Computed values

formula	space group	functional	average volume per atom [Å³/atom]	measured
LiBa4HgTlF	P4/nmm	DFT-r2SCAN	38	-
thallium bismuth cadmium telluride (TlBiCdTe3)	P-3m1, trigonal	r2SCAN+rVV10	35	-
La-Mg-Ni compound LaMg2Ni9	R-3m, rhombohedral	DFT-r2SCAN	13	-
LiBO2	C2	r2SCANh	9	LiBO2 (P21/c): volume 9.26 Å³/atom (diffraction)
PICl6	P-421m, tetragonal	r2SCAN+D4	31	-
Cd3BeS4	P-43m	r2SCANh	29	-
Mn-Ni-Be compound MnNi2Be2	P4/mmm, tetragonal	DFT-r2SCAN	10	-
Nb-Co-Be-Al compound Nb6Co8Be8Al7	Fm-3m, cubic	DFT-PBEsol	12	-
PdOsCl7	P42/mmc	DFT-r2SCAN	27	-
Ca4Bi2Se2S5	R-3m, rhombohedral	DFT-r2SCAN	26	-
CsAl2I7	Fdd2	DFT-PBE	87	-
MgBeC	P4/nmm	r2SCAN+rVV10	9	-